Relaxed structures from a DFT study of Co on Ba's site in BaTiO3 (R3m)

They can include metastable forms and reference structures, such as a clean host or a free molecule. Learned potentials proposed many of the starting structures, and made any amorphous part.

A periodic cell (Ba11CoO36Ti12, charge +1, atomic moments summing to 3.8 μB), relaxed in r2SCAN with forces of up to 0.18 eV/Å left:
60
Lattice="-5.6797 6.5584 -4.6628 2.8399 8.198 4.6628 5.6797 6.5584 -4.6628" pbc="T T T"
Ba 0.035 9.851 -6.968
O 2.806 9.883 -6.982
O -2.872 9.807 -6.907
O -1.444 12.292 -6.901
O 1.392 12.32 -6.856
O -0.012 14.776 -6.899
O 1.447 17.264 -6.893
Ti 0.001 13.122 -6
Ti -2.736 8.272 -5.823
O 2.8 6.55 -4.61
O -3.082 6.565 -4.623
Ba 0.002 6.556 -4.642
O -1.46 8.978 -4.589
O 1.376 9.028 -4.562
O 4.239 9.057 -4.612
O -0.024 11.416 -4.568
Ba -2.831 11.481 -4.621
Ba 2.847 11.475 -4.636
O 1.472 13.993 -4.572
O 4.236 13.974 -4.571
Ba 0.005 16.375 -4.616
O 2.86 16.45 -4.579
Ti 5.673 9.747 -3.609
Ti 0.089 9.844 -3.515
Ti 2.89 14.709 -3.528
Ti -2.748 4.847 -3.406
Ba 0.143 13.046 -2.426
Ba 0.037 3.24 -2.287
O -1.45 5.754 -2.304
Ba -2.853 8.176 -2.324
Ba 2.867 8.184 -2.336
O 1.427 10.64 -2.256
O 2.862 13.112 -2.259
Ba 5.721 13.092 -2.308
O 1.37 5.765 -2.237
O -0.012 8.17 -2.228
O -1.463 10.708 -2.225
O 4.219 10.676 -2.224
O 1.356 15.591 -2.224
O 4.266 15.597 -2.239
O -2.819 13.248 -2.085
O -1.526 15.492 -2.099
Ti 0.056 6.544 -1.195
Ti -2.853 11.36 -1.172
Ti 2.934 11.478 -1.182
Ti 5.746 16.263 -1.171
Co -1.927 14.24 -0.685
Ba 0.004 9.84 0.014
O -1.523 12.513 0.046
O 1.395 2.545 0.094
O -0.039 4.922 0.068
O 1.435 7.371 0.097
O 4.216 7.402 0.12
O 2.846 9.829 0.108
O 1.344 12.345 0.069
O 4.238 12.31 0.072
O 7.016 12.278 0.107
Ti 2.845 8.204 1.086
Ti 5.769 13.129 1.097
O 1.337 9.065 2.366

A periodic cell (Ba11CoO36Ti12, charge +3), relaxed in r2SCAN with forces of up to 0.15 eV/Å left:
60
Lattice="-5.6797 6.5584 -4.6628 2.8399 8.198 4.6628 5.6797 6.5584 -4.6628" pbc="T T T"
O 2.795 9.876 -6.992
O -2.88 9.807 -6.912
Ba 0.017 9.842 -6.946
O -1.433 12.29 -6.899
O 1.416 12.307 -6.867
O -0.009 14.764 -6.898
O 1.444 17.266 -6.904
Ti 0.005 13.115 -6.023
Ti -2.734 8.336 -5.785
O 2.815 6.538 -4.626
O -3.216 6.563 -4.632
O -1.454 8.972 -4.566
O 1.385 9.018 -4.57
O 4.253 9.045 -4.626
O -0.006 11.396 -4.577
Ba -2.812 11.486 -4.617
Ba 2.87 11.459 -4.634
O 1.492 13.986 -4.575
O 4.248 13.973 -4.577
Ba 0.018 16.357 -4.617
O 2.868 16.454 -4.568
Ti 5.664 9.743 -3.624
Ti 0.124 9.833 -3.513
Ti 2.915 14.679 -3.524
Ti -2.74 4.856 -3.342
Ba 0.187 13.017 -2.468
Ba 2.878 8.178 -2.365
Ba 0.016 3.276 -2.29
O -1.452 5.767 -2.311
Ba -2.86 8.199 -2.291
O 1.444 10.631 -2.256
O 2.88 13.102 -2.27
Ba 5.693 13.087 -2.31
O 1.378 5.768 -2.238
O -0.015 8.173 -2.229
O 4.233 10.662 -2.225
O -1.469 10.774 -2.187
O 1.301 15.568 -2.18
O 4.268 15.597 -2.243
O -2.821 13.316 -2.011
O -1.572 15.447 -2.011
Ti 0.069 6.559 -1.206
Ti 2.953 11.464 -1.199
Ti 5.754 16.243 -1.174
Ti -2.91 11.33 -1.14
Co -1.839 14.181 -0.793
Ba 0.005 9.853 0.007
O -1.588 12.63 0.023
Ba 2.863 14.737 0.012
O 1.418 2.539 0.082
O -0.023 4.903 0.068
O 1.431 7.367 0.092
O 2.855 9.848 0.112
O 4.25 12.3 0.076
O 7.027 12.258 0.1
O 1.283 12.39 0.051
O 4.205 7.413 0.165
Ti 2.785 8.233 1.056
Ti 5.767 13.128 1.082
O 1.348 9.062 2.338

A periodic cell (Ba11CoO36Ti12, charge +3, atomic moments summing to 1.9 μB), relaxed in r2SCAN with forces of up to 0.25 eV/Å left:
60
Lattice="-5.6797 6.5584 -4.6628 2.8399 8.198 4.6628 5.6797 6.5584 -4.6628" pbc="T T T"
Ba 0.028 9.813 -6.94
O -2.835 9.868 -6.914
O -1.43 12.283 -6.93
O 1.415 12.266 -6.878
O 0.009 14.748 -6.888
Ti 0.023 13.121 -6.016
Ti -2.721 8.354 -5.897
Ti 2.743 8.172 -5.667
Ba 0.044 16.397 -4.684
O 2.782 6.548 -4.571
Ba -0.015 6.551 -4.632
O -1.583 8.931 -4.575
O 1.396 8.968 -4.626
O -0.043 11.374 -4.584
Ba 2.82 11.494 -4.623
O -1.446 13.906 -4.617
O 4.23 13.94 -4.574
O 1.452 13.952 -4.57
O 2.831 16.394 -4.61
O 1.386 18.851 -4.577
O 4.126 9.121 -4.47
Ti 5.566 9.77 -3.614
Ti 3.011 4.993 -3.542
Ti 2.852 14.629 -3.543
Ti 0.03 9.948 -3.398
Ba 0.009 3.368 -2.355
O -2.768 3.252 -2.264
O -1.449 5.798 -2.306
Ba -2.892 8.17 -2.343
Ba 2.822 8.19 -2.294
O 1.384 10.626 -2.312
O -4.137 10.733 -2.256
O -1.422 10.698 -2.255
Ba 0.065 13.082 -2.33
O 2.866 13.129 -2.269
Ba 5.763 13.103 -2.285
O 1.372 5.779 -2.219
O -0.019 8.174 -2.229
O 4.241 10.681 -2.214
O 1.381 15.582 -2.208
O 4.44 15.587 -2.244
O -2.62 13.493 -1.99
Ti -0.05 6.544 -1.282
Ti -2.808 11.359 -1.058
Ti 2.978 11.517 -1.138
O -0.804 14.643 -0.171
O 1.133 2.176 -0.138
Ba 2.817 4.925 0.031
Ba 0.008 9.783 0.035
O 4.225 12.292 0.034
O 0 4.819 0.083
O 2.79 9.844 0.088
O 1.322 12.413 0.063
O 1.444 7.383 0.201
O -1.4 12.129 0.157
Ti 2.907 8.16 0.98
Ti -0.082 12.894 1.218
O 4.291 9.096 2.267
O 1.846 9.037 2.951
Co 3.39 8.527 3.688

A periodic cell (Ba11CoO36Ti12, charge +3, atomic moments summing to 3.7 μB), relaxed in r2SCAN with forces of up to 0.23 eV/Å left:
60
Lattice="-5.6797 6.5584 -4.6628 2.8399 8.198 4.6628 5.6797 6.5584 -4.6628" pbc="T T T"
Ba 0.029 9.817 -6.935
O -2.827 9.874 -6.903
O -1.435 12.291 -6.926
O 1.41 12.274 -6.883
O -0.004 14.749 -6.875
Ti 0.024 13.117 -6.007
Ti -2.708 8.331 -5.918
Ti 2.739 8.173 -5.669
Ba 0.04 16.395 -4.689
Ba -0.006 6.549 -4.628
O 2.795 6.544 -4.575
O -1.582 8.924 -4.573
O 1.396 8.963 -4.633
O -0.048 11.382 -4.591
Ba 2.812 11.489 -4.626
O 1.446 13.949 -4.568
O 4.231 13.934 -4.578
O 2.834 16.392 -4.607
O 1.389 18.843 -4.569
O 4.123 9.1 -4.486
Ti 5.558 9.757 -3.611
Ti 3.009 4.995 -3.536
Ti 2.85 14.633 -3.545
Ti 0.014 9.953 -3.403
Ba 0.021 3.356 -2.353
O -2.761 3.253 -2.262
O -1.446 5.798 -2.304
Ba -2.898 8.174 -2.34
Ba 2.817 8.19 -2.292
O 1.378 10.633 -2.323
O -4.133 10.741 -2.257
O -1.421 10.702 -2.259
Ba 0.059 13.085 -2.333
O 2.859 13.129 -2.273
Ba 5.747 13.1 -2.28
O 4.445 15.581 -2.254
O 1.375 5.782 -2.216
O -0.02 8.177 -2.229
O 4.229 10.679 -2.223
O 1.419 15.584 -2.209
O -2.649 13.453 -1.878
Ti -0.053 6.549 -1.281
Ti -2.817 11.363 -1.053
Ti 2.967 11.522 -1.147
O -0.754 14.672 -0.176
O 1.115 2.161 -0.104
Ba 2.816 4.932 0.031
Ba -0.002 9.79 0.028
O 4.224 12.286 0.031
O -0.004 4.809 0.085
O 4.21 7.349 0.083
O 2.766 9.849 0.06
O 1.33 12.414 0.06
O 1.439 7.394 0.22
O -1.39 12.132 0.168
Ti 2.884 8.223 0.992
Ti -0.071 12.893 1.22
O 4.351 9.125 2.203
O 1.874 9.024 2.864
Co 3.397 8.493 3.698

A periodic cell (Ba11CoO36Ti12, charge -1), relaxed in r2SCAN with forces of up to 0.16 eV/Å left:
60
Lattice="-5.6797 6.5584 -4.6628 2.8399 8.198 4.6628 5.6797 6.5584 -4.6628" pbc="T T T"
Ba -0.019 9.853 -6.966
O -2.873 9.777 -6.873
O 2.804 9.838 -6.913
O -1.451 12.302 -6.887
O 1.4 12.311 -6.855
O -0.018 14.783 -6.886
O 1.463 17.278 -6.886
Ti -0.017 13.124 -6.007
Ba 2.832 11.477 -4.654
O 2.773 6.541 -4.592
O 1.373 9.019 -4.554
O 4.234 9.077 -4.59
O -0.021 11.412 -4.593
O 1.483 13.988 -4.594
O 4.255 13.978 -4.564
Ba 0.003 16.391 -4.622
O 2.859 16.412 -4.559
O -2.96 6.603 -4.528
O -1.424 9.001 -4.548
O -1.443 13.956 -4.547
Ti -0.005 9.797 -3.565
Ti 5.66 9.763 -3.602
Ti 2.876 14.783 -3.556
Ba 0.19 13.018 -2.488
Ba 0.001 3.261 -2.306
Ba -2.876 8.21 -2.307
Ba 2.843 8.186 -2.338
Ba 5.715 13.122 -2.305
O -1.419 5.767 -2.244
O 1.374 5.768 -2.226
O -0.008 8.185 -2.221
O 1.477 10.648 -2.225
O -1.444 10.713 -2.23
O 4.247 10.669 -2.217
O 2.884 13.085 -2.24
O 1.364 15.571 -2.227
O 4.253 15.597 -2.238
O -2.812 13.215 -2.101
O -1.487 15.51 -2.096
Ti -0.012 6.533 -1.224
Ti -2.847 11.494 -1.193
Ti 2.896 11.467 -1.207
Ti -0.033 16.392 -1.184
Ti 5.724 16.364 -1.235
Co -1.62 14.058 -0.806
Ba 2.825 4.923 0.018
Ba 0.012 9.858 0.003
Ba 2.817 14.741 0.004
O 1.407 2.554 0.105
O -0.035 4.917 0.092
O 1.464 7.383 0.131
O 2.867 9.823 0.132
O 1.331 12.346 0.079
O 4.247 12.315 0.105
O 7.008 12.257 0.108
O -1.525 12.382 0.124
Ti 2.846 8.193 1.127
Ti -0.055 13.128 1.13
Ti 5.733 13.163 1.06
O 1.33 9.075 2.357

A periodic cell (Ba11CoO36Ti12, charge -1, atomic moments summing to 1.9 μB), relaxed in r2SCAN with forces of up to 0.21 eV/Å left:
60
Lattice="-5.6797 6.5584 -4.6628 2.8399 8.198 4.6628 5.6797 6.5584 -4.6628" pbc="T T T"
Ba -0.003 9.854 -6.985
O -2.831 9.802 -6.879
O 2.832 9.802 -6.88
O -1.418 12.296 -6.877
O 1.42 12.297 -6.878
O 0.003 14.762 -6.877
O 1.46 17.225 -6.883
Ti -0.004 13.116 -5.985
O -2.828 6.538 -4.569
Ba 0.001 6.543 -4.635
O 2.831 6.531 -4.564
O -4.269 9.041 -4.574
O -1.397 9.018 -4.554
O 1.401 9.023 -4.557
O 4.277 9.038 -4.567
O 0.003 11.437 -4.558
Ba -2.844 11.468 -4.633
Ba 2.853 11.477 -4.637
O -1.435 13.95 -4.572
O 1.454 13.959 -4.56
O 4.237 13.962 -4.551
Ba 0.005 16.403 -4.64
O 2.847 16.388 -4.555
O 1.4 18.853 -4.576
Ti 5.683 9.756 -3.587
Ti -0.006 9.848 -3.535
Ti 2.833 14.743 -3.546
Ba -0.005 3.302 -2.318
Ba -2.851 8.189 -2.322
Ba 2.853 8.192 -2.337
Ba 0.003 13.109 -2.32
Ba 5.677 13.096 -2.313
O -1.396 5.762 -2.219
O 1.402 5.761 -2.223
O 0.005 8.177 -2.219
O -1.434 10.666 -2.234
O 1.44 10.67 -2.229
O 4.223 10.673 -2.218
O -2.834 13.089 -2.195
O 2.838 13.106 -2.231
O -1.395 15.59 -2.199
O 1.398 15.589 -2.229
O 4.287 15.591 -2.22
Ti 0.002 6.538 -1.227
Ti -2.851 11.459 -1.185
Ti 2.845 11.474 -1.211
Ti 0.004 16.404 -1.192
Ti 5.672 16.405 -1.195
Ba 0.001 9.841 0.025
O 0.007 4.889 0.108
O 1.436 7.385 0.108
O 2.839 9.834 0.101
O -1.395 12.294 0.092
O 1.387 12.318 0.1
O 4.291 12.311 0.104
Ti 2.844 8.191 1.084
Ti -0.068 13.149 1.069
Ti 5.745 13.15 1.073
O 1.398 9.034 2.467
Co 2.84 8.199 3.631

A periodic cell (Ba11CoO36Ti12, atomic moments summing to 1 μB), relaxed in r2SCAN with forces of up to 0.17 eV/Å left:
60
Lattice="-5.6797 6.5584 -4.6628 2.8399 8.198 4.6628 5.6797 6.5584 -4.6628" pbc="T T T"
Ba -0.008 9.859 -6.968
O -2.872 9.793 -6.888
O 2.797 9.867 -6.948
O -1.45 12.305 -6.891
O -0.016 14.781 -6.894
O 1.469 17.283 -6.886
O 1.397 12.321 -6.842
Ti -0.016 13.12 -6.009
Ba 2.848 11.468 -4.651
O -3.024 6.543 -4.599
O 2.79 6.553 -4.604
O -1.432 8.985 -4.552
O 1.371 9.029 -4.558
O 4.237 9.064 -4.602
O -0.018 11.417 -4.566
Ba -2.831 11.472 -4.639
O 1.479 13.99 -4.566
O 4.246 13.978 -4.565
Ba 0.023 16.385 -4.643
O 2.867 16.431 -4.564
O -1.443 13.967 -4.54
Ti 5.66 9.745 -3.609
Ti 0.018 9.801 -3.559
Ti 2.89 14.74 -3.549
Ba 0.142 13.033 -2.436
Ba -0.003 3.265 -2.299
O -1.435 5.775 -2.272
Ba -2.874 8.187 -2.326
Ba 2.843 8.187 -2.341
Ba 5.713 13.11 -2.309
O 1.373 5.767 -2.229
O -0.01 8.18 -2.223
O -1.449 10.712 -2.21
O 1.463 10.661 -2.228
O 4.241 10.674 -2.223
O 2.865 13.105 -2.246
O 1.353 15.589 -2.219
O 4.261 15.606 -2.236
O -2.796 13.224 -2.101
O -1.503 15.568 -2.115
Ti 0.005 6.521 -1.225
Ti -2.839 11.412 -1.174
Ti 2.913 11.461 -1.213
Ti 5.738 16.3 -1.199
Ti 0.016 16.424 -1.193
Co -1.813 14.175 -0.762
Ba 0.022 9.831 0.005
Ba 2.833 14.736 0.012
O 1.403 2.551 0.105
O -0.027 4.921 0.08
O 1.463 7.377 0.12
O 2.865 9.831 0.115
O 1.334 12.344 0.09
O 4.253 12.31 0.095
O 7.015 12.275 0.107
O -1.51 12.44 0.119
Ti 2.853 8.197 1.107
Ti 5.749 13.151 1.068
Ti 0.01 13.045 1.198
O 1.335 9.072 2.367

A periodic cell (Ba11CoO36Ti12, atomic moments summing to 2.9 μB), relaxed in r2SCAN with forces of up to 0.20 eV/Å left:
60
Lattice="-5.6797 6.5584 -4.6628 2.8399 8.198 4.6628 5.6797 6.5584 -4.6628" pbc="T T T"
Ba 0.032 9.852 -6.97
O 2.817 9.879 -6.97
O -2.865 9.816 -6.91
O -1.451 12.297 -6.898
O 1.388 12.322 -6.871
O -0.02 14.777 -6.89
O 1.449 17.258 -6.888
Ti 0.009 13.125 -5.986
Ti -2.763 8.222 -5.826
O -2.995 6.566 -4.617
Ba -0.006 6.556 -4.642
O 2.792 6.555 -4.597
O -1.459 8.991 -4.595
O 1.375 9.032 -4.569
O 4.235 9.059 -4.601
O -0.023 11.434 -4.573
Ba -2.838 11.476 -4.624
Ba 2.847 11.477 -4.644
O 1.458 13.977 -4.575
O 4.232 13.968 -4.571
Ba 0.009 16.385 -4.615
O 2.856 16.434 -4.573
Ti 5.675 9.753 -3.599
Ti 0.081 9.853 -3.521
Ti 2.878 14.726 -3.538
Ba 0.111 13.066 -2.385
Ba 0.038 3.235 -2.295
O -1.44 5.75 -2.287
Ba -2.857 8.178 -2.328
Ba 2.855 8.194 -2.32
O 1.412 10.643 -2.269
O 2.852 13.109 -2.258
Ba 5.724 13.097 -2.307
O 1.37 5.761 -2.24
O -0.018 8.171 -2.234
O -1.46 10.694 -2.235
O 4.217 10.675 -2.23
O -1.491 15.515 -2.157
O 1.373 15.596 -2.238
O 4.272 15.595 -2.24
O -2.825 13.202 -2.144
Ti 0.047 6.547 -1.2
Ti -2.83 11.408 -1.185
Ti 2.933 11.479 -1.168
Ti 5.745 16.279 -1.169
Co -2.023 14.295 -0.608
Ba 0.012 9.838 0.019
O 1.387 2.523 0.093
O -0.033 4.908 0.076
O 1.43 7.375 0.093
O 4.222 7.398 0.104
O 2.839 9.829 0.098
O 1.364 12.332 0.074
O 4.239 12.305 0.062
O 7.03 12.296 0.105
O -1.484 12.447 0.054
Ti 2.874 8.186 1.125
Ti 5.778 13.132 1.117
Ti 0.059 13.054 1.204
O 1.351 9.058 2.387

A periodic cell (Ba11CoO36Ti12, charge +2, atomic moments summing to 2.9 μB), relaxed in r2SCAN with forces of up to 0.13 eV/Å left:
60
Lattice="-5.6797 6.5584 -4.6628 2.8399 8.198 4.6628 5.6797 6.5584 -4.6628" pbc="T T T"
Ba 0.022 9.854 -6.951
O 2.791 9.877 -6.994
O -2.886 9.802 -6.913
O -1.445 12.291 -6.906
O 1.41 12.313 -6.852
O -0.009 14.769 -6.898
O 1.445 17.275 -6.899
Ti 0.023 13.121 -6.012
Ti -2.728 8.317 -5.802
O 2.804 6.54 -4.618
O -3.179 6.557 -4.63
Ba 0.022 6.55 -4.644
O -1.467 8.959 -4.582
O 1.381 9.018 -4.573
O 4.243 9.051 -4.623
O -0.018 11.401 -4.578
Ba -2.81 11.48 -4.622
Ba 2.871 11.462 -4.632
O 1.482 13.989 -4.58
O 4.24 13.977 -4.574
Ba 0.025 16.364 -4.626
O 2.869 16.458 -4.569
Ti 5.673 9.743 -3.623
Ti 0.129 9.844 -3.501
Ti 2.907 14.694 -3.521
Ti -2.737 4.846 -3.363
Ba 0.177 13.017 -2.464
Ba 2.877 8.189 -2.355
Ba 0.017 3.264 -2.279
O -1.456 5.762 -2.315
Ba -2.86 8.189 -2.311
O 1.418 10.623 -2.273
O 2.868 13.108 -2.27
Ba 5.705 13.095 -2.302
O 1.374 5.765 -2.237
O -0.018 8.164 -2.228
O -1.476 10.742 -2.203
O 4.22 10.671 -2.22
O 1.319 15.577 -2.205
O 4.259 15.598 -2.244
O -2.82 13.297 -2.016
O -1.577 15.462 -2.026
Ti 0.067 6.548 -1.199
Ti -2.885 11.331 -1.153
Ti 2.969 11.492 -1.166
Ti 5.755 16.253 -1.172
Co -1.811 14.166 -0.796
Ba 0.01 9.844 0.003
O -1.577 12.595 0.043
O 1.406 2.555 0.089
O -0.032 4.92 0.068
O 1.435 7.364 0.099
O 2.853 9.837 0.116
O 4.219 12.294 0.064
O 7.004 12.261 0.107
O 1.303 12.367 0.056
O 4.204 7.414 0.152
Ti 2.807 8.225 1.062
Ti 5.803 13.152 1.107
O 1.329 9.067 2.343

A periodic cell (Ba11CoO36Ti12, charge +3, atomic moments summing to 1.9 μB), relaxed in r2SCAN with forces of up to 0.18 eV/Å left:
60
Lattice="-5.6797 6.5584 -4.6628 2.8399 8.198 4.6628 5.6797 6.5584 -4.6628" pbc="T T T"
O 0.144 14.613 -7.161
O 2.876 9.856 -6.936
O 1.399 12.188 -6.835
Ti 0.09 13.085 -5.961
Ti -2.666 8.356 -5.904
O 4.82 8.329 -4.801
Ba -0.01 6.565 -4.654
Co -4.999 7.535 -4.747
O -1.428 8.97 -4.651
O 1.389 13.926 -4.654
O 2.741 6.545 -4.645
O -4.176 9.099 -4.603
O 1.492 9.064 -4.591
O -0.035 11.449 -4.597
Ba -2.801 11.538 -4.644
Ba 2.854 11.505 -4.616
O 4.206 13.94 -4.594
O -3.449 6.688 -4.482
O 2.779 16.341 -4.549
Ti 2.811 14.737 -3.632
Ti 0.141 9.911 -3.531
Ti -2.869 4.803 -3.382
Ti 5.735 9.999 -3.341
Ba 0.014 3.334 -2.355
O -1.485 5.777 -2.355
O 4.241 10.525 -2.351
O 4.228 5.733 -2.281
O 1.352 5.75 -2.276
O 0.001 8.153 -2.284
Ba 2.877 8.174 -2.322
Ba -2.768 8.262 -2.279
O 1.364 10.637 -2.302
O -1.507 10.71 -2.251
O 7.038 10.661 -2.271
O 2.809 13.045 -2.274
Ba 5.663 13.116 -2.324
Ba -0.051 13.165 -2.311
O 1.296 15.52 -2.257
O 4.214 15.584 -2.253
O 0.008 18.024 -2.328
Ba 2.87 18.029 -2.337
Ti 0.023 6.578 -1.289
Ti 5.614 16.204 -1.271
Ti -2.739 11.651 -1.163
Ti 2.813 11.589 -1.102
O -0.069 4.797 0.042
O 1.404 7.354 0.032
Ba -0.044 9.828 -0.046
Ba 5.654 9.845 0.014
O 4.201 12.255 -0.026
O 1.351 12.376 0.027
O 4.205 7.475 0.119
O 2.795 9.825 0.105
O -1.424 12.259 0.074
O 7.04 12.303 0.053
Ti 2.723 8.184 1.078
Ti 5.855 13.193 1.105
O 1.244 9.006 2.259
O 2.798 6.552 2.384
O 4.012 9.13 2.795

A periodic cell (Ba11CoO36Ti12, charge +2, atomic moments summing to 2.9 μB), relaxed in r2SCAN with forces of up to 0.12 eV/Å left:
60
Lattice="-5.6797 6.5584 -4.6628 2.8399 8.198 4.6628 5.6797 6.5584 -4.6628" pbc="T T T"
O -1.253 12.395 -7.226
O -0.006 14.558 -7.231
Ba -0.05 9.841 -6.987
O -2.795 9.874 -6.987
O 1.417 17.153 -6.983
O 2.873 9.799 -6.912
O 1.527 12.232 -6.938
Ti -3.031 8.124 -5.745
Ti 0.04 13.076 -5.66
O -1.332 13.881 -4.755
O -4.166 9.053 -4.682
O 0.006 11.459 -4.699
O 1.423 13.921 -4.682
O 1.432 18.75 -4.683
O -2.799 6.554 -4.616
Ba -0.034 6.564 -4.623
O 3.173 6.556 -4.605
O 4.412 8.725 -4.608
O 1.53 8.95 -4.632
O -1.35 9.02 -4.615
Ba 2.837 11.463 -4.596
O 2.876 16.316 -4.591
Co 4.651 7.146 -3.786
Ti -2.991 5.013 -3.495
Ti -0.146 9.82 -3.452
Ti 2.764 14.841 -3.46
Ti 5.731 9.98 -3.43
O 1.528 5.74 -2.358
O 4.329 10.55 -2.357
Ba -0.044 3.26 -2.305
O -1.362 5.743 -2.283
Ba -2.87 8.211 -2.309
O -0.015 8.19 -2.284
O -1.379 10.637 -2.347
O 1.44 10.684 -2.28
O -2.831 13.065 -2.307
Ba -0.06 13.136 -2.278
O 2.862 13.066 -2.287
Ba 5.674 13.138 -2.295
O 1.463 15.52 -2.337
O 4.284 15.544 -2.253
O -1.379 15.586 -2.306
Ba 2.659 8.299 -2.132
Ti 2.695 11.556 -1.152
Ti 5.569 16.463 -1.226
Ti -0.134 6.591 -1.144
Ti -2.881 11.671 -1.086
O -0.003 4.849 0.016
Ba 2.824 4.947 0.029
O -1.378 7.321 0.015
Ba 5.643 9.831 0.036
Ba -0.04 9.854 0.013
O 1.453 12.284 0.013
O 4.306 12.334 0.026
O 1.452 7.364 0.077
O 2.866 9.811 0.078
O -1.396 12.265 0.053
Ti 5.561 12.995 1.223
Ti 2.692 8.274 1.261
O 1.404 9.013 2.293

A periodic cell (Ba11CoO36Ti12, charge +1, atomic moments summing to 3.8 μB), relaxed in r2SCAN with forces of up to 0.14 eV/Å left:
60
Lattice="-5.6797 6.5584 -4.6628 2.8399 8.198 4.6628 5.6797 6.5584 -4.6628" pbc="T T T"
O -2.788 9.893 -6.968
Ba -0.016 9.891 -6.977
O 2.878 9.81 -6.918
O 1.446 12.318 -6.914
O 0.019 14.795 -6.897
O 1.482 17.291 -6.886
O -1.387 12.331 -6.849
Ti 0.008 13.142 -6.002
Ti -2.988 8.144 -5.771
Ti 2.746 8.284 -5.843
O -2.791 6.591 -4.626
Ba -0.006 6.571 -4.632
O 3.086 6.563 -4.617
O 1.456 8.997 -4.599
O -4.225 9.061 -4.614
O -1.372 9.058 -4.567
O 4.277 9.103 -4.57
O 0.036 11.451 -4.562
Ba 2.812 11.515 -4.646
O 1.462 14.003 -4.579
O 2.84 16.473 -4.599
O 1.555 19.073 -4.636
Ti 5.63 9.789 -3.587
Ti -0.059 9.883 -3.552
Ti 2.73 4.882 -3.386
Ti 2.707 14.762 -3.443
Ba 5.542 13.044 -2.405
Ba -0.034 3.28 -2.293
O -1.37 5.775 -2.254
O 1.474 5.763 -2.315
Ba -2.868 8.2 -2.316
Ba 2.859 8.197 -2.326
O -1.42 10.715 -2.269
Ba -0.041 13.143 -2.309
O 2.825 13.145 -2.281
O 1.471 15.6 -2.294
O -1.33 15.66 -2.286
O 0.028 8.196 -2.243
O 1.445 10.684 -2.227
O 4.222 10.684 -2.236
O 4.333 15.591 -2.241
Ti -0.114 6.634 -1.18
Ti -2.842 11.387 -1.156
Ti 2.78 11.464 -1.204
Co 7.612 14.259 -0.686
Ba 2.821 4.952 0.037
O -1.389 7.391 0.023
Ba -0.013 9.839 0.044
Ba 5.655 9.871 0.017
O 0.026 4.892 0.079
O 1.467 7.416 0.12
O 4.24 7.422 0.114
O 2.818 9.867 0.106
O -1.325 12.297 0.089
O 1.426 12.345 0.072
O 4.333 12.36 0.074
Ti 2.857 8.213 1.076
Ti -0.068 13.152 1.072
O 2.832 6.721 2.568
O 1.522 8.958 2.579

A periodic cell (Ba11CoO36Ti12, atomic moments summing to 2.9 μB), relaxed in r2SCAN:
60
Lattice="-5.6797 6.5584 -4.6628 2.8399 8.198 4.6628 5.6797 6.5584 -4.6628" pbc="T T T"
O -2.77 9.861 -6.954
Ba -0.008 9.864 -6.96
O -1.28 12.352 -7.041
O 0.054 14.67 -7.049
O 2.899 9.805 -6.901
O 1.539 12.262 -6.95
Ti -2.979 8.166 -5.758
Ti 2.79 8.255 -5.792
Ti -0.018 13.124 -5.733
O -4.147 9.026 -4.652
O -1.309 13.902 -4.669
O 1.493 18.792 -4.652
O -2.752 6.554 -4.609
Ba 0.016 6.577 -4.61
O 3.053 6.559 -4.578
O 4.389 8.904 -4.579
O -1.324 9.03 -4.587
O 1.52 8.993 -4.609
Ba -2.831 11.495 -4.618
O 0.055 11.475 -4.643
Ba 2.855 11.481 -4.604
O 1.482 13.937 -4.623
O 2.912 16.341 -4.575
Ba 0.002 16.414 -4.619
Co 4.925 7.034 -3.943
Ti -2.964 5.004 -3.497
Ti -0.09 9.848 -3.456
Ti 2.781 14.828 -3.464
Ti 2.78 4.901 -3.423
Ti 5.68 9.921 -3.42
Ba -0.016 3.276 -2.268
O 1.525 5.736 -2.305
O -1.33 5.76 -2.253
Ba -2.851 8.217 -2.293
O 0.049 8.194 -2.261
O -4.204 10.636 -2.283
O -1.33 10.643 -2.315
O 4.354 10.619 -2.307
O 1.495 10.684 -2.251
O -2.784 13.077 -2.29
Ba -0.015 13.141 -2.279
O 2.899 13.082 -2.255
Ba 5.702 13.158 -2.257
O 1.503 15.543 -2.31
O -1.333 15.593 -2.289
Ba 2.775 8.261 -2.196
O 4.335 15.57 -2.228
Ti -0.086 6.593 -1.126
Ti 2.752 11.547 -1.127
Ti -2.882 11.635 -1.111
O -1.333 7.343 0.042
Ba 0.001 9.853 0.049
O 1.496 12.286 0.038
O 0.047 4.879 0.055
O 1.504 7.384 0.093
O 2.909 9.821 0.086
O -1.346 12.274 0.062
O 4.346 12.339 0.069
Ti 2.747 8.27 1.261
O 1.483 9.011 2.34
